Compound & Symmetry & System & Method & Remark & Volume [Å³/atom] & experimental value \\
\hline
AgScTe2 & P-4m2 & - & mBEEF & - & 34 & - \\
GaAlNSb & Cc & - & HSE06 hybrid DFT & - & 18 & - \\
kotulskite (PdTe) & - & -1.2% biaxial strain in the (10-10) plane & DFT (PBEsol) & - & 21 & unstrained PdTe (P63/mmc): volume = 21.17 Å³/atom (diffraction) \\
Ti2ZrMo2 & R-3m & - & r2SCAN meta-GGA & - & 17 & - \\
Bi2S2Te & C2/m & -1.5% uniaxial strain along [100] & HSE06+D3(BJ) & - & 27 & - \\
Ru5Ir & P-62m & - & BEEF-vdW & - & 14 & - \\
ZnO & F-43m & -0.8% uniaxial strain along [110] & mBEEF & - & 12 & unstrained ZnO (P63mc): volume = 11.80 Å³/atom (diffraction) \\
LaAlF6 & R-3 & - & DFT (PBEsol) & doubtful & 17 & - \\
LaPdGeN & P4/nmm & - & r2SCAN+D3(BJ)-ATM & - & 17 & - \\
TiNi4Al5 & P4/mmm & - & OFR2 & - & 12 & - \\
CoZrF6 & R-3 & at 3 GPa & r2SCAN+rVV10 & - & 12 & CoZrF6 (Fm-3m) at ambient pressure: volume = 15.93 Å³/atom (diffraction) \\
β′-ZnCu & - & - & HSE06 hybrid DFT & - & 13 & volume = 12.77 Å³/atom (diffraction) \\
L12 Pt3Ti & Pm-3m & - & DFT (PBEsol) & - & 15 & volume = 14.80 Å³/atom (diffraction) \\
BaZnTe2O7 & Ama2 & - & SevenNet-l3i5 (machine-learned potential) & - & 15 & volume = 14.12 Å³/atom (296 K, diffraction) \\
Hf2IrRh & Fm-3m & - & DFT (PBEsol) & - & 17 & - \\
HgMgSe2 & Pmc21 & - & DFT-LDA & - & 27 & - \\
chalcopyrite AgAlSe2 & - & - & DFT (PBEsol) & - & 24 & volume = 23.83 Å³/atom (diffraction) \\
MgBeZn2Te4 & R3m & - & DFT (PBEsol) & - & 28 & - \\
C40 VSi2 & P6222 & - & OFR2 & - & 12 & volume = 12.82 Å³/atom (diffraction) \\
Sr2CrNbO6 & C2/m & at 2 GPa & HSE06 hybrid DFT & not the ground state & 12 & - \\
Ti2GaC & R3m & - & r2SCAN meta-GGA & - & 14 & - \\
Cs2AcLaSeS3 & Pm & - & r2SCAN meta-GGA & - & 35 & - \\
NbPt2 & Immm & - & HSE06 hybrid DFT & - & 16 & volume = 15.60 Å³/atom (diffraction) \\
MnGaGe & P4/nmm & - & HSE06 hybrid DFT & - & 17 & - \\
TiAg & Pmma & -1.2% biaxial strain in the (010) plane & EAM (force field) & - & 18 & unstrained TiAg (P4/mmm): volume = 17.17 Å³/atom (diffraction) \\
Be2Zn3SSe4 & R3m & at 2 GPa & HSE06 hybrid DFT & - & 20 & - \\
Pt5AgSi & P4/mmm & - & r2SCAN+SOC & - & 16 & - \\
Al2Sn2Se3S & Fmm2 & - & HISS & - & 26 & - \\
Sc4Zr2Al2ON & I4/mmm & - & HSE06 hybrid DFT & - & 17 & - \\
HfZr2SiC4 & P3m1 & +1.5% biaxial strain in the (11-20) plane & r2SCAN meta-GGA & - & 15 & - \\
LiCuGa2SeS3 & Cm & - & r2SCAN+D3(BJ)-ATM & - & 20 & - \\
LuNi2B2C & I4/mmm & +1.5% uniaxial strain along [001] & SCAN+rVV10 & - & 10 & - \\